* SiO2 (#180), uniaxial strain ∥ [1-100]: -4.5%: Tersoff (force field) mean atomic volume 14.1 Å³ per atom [expt.: unstrained SiO2 (P6222): volume 13.23 Å³/atom (diffraction)]
* Cd3SeTe2 (P3m1), P3m1 order with 17% unlike pairs: DFT-PBEsol mean atomic volume 31.9 Å³ per atom